{"formula": "orthorhombic tridymite (SiO2)", "sg": "C2221", "case": "+1.5% uniaxial strain along [100]", "xc": "PBEsol+D3", "volume [Å³ per atom]": 13.6, "measured": "unstrained SiO2 (C2221): volume = 15.08 Å³/atom (diffraction)"}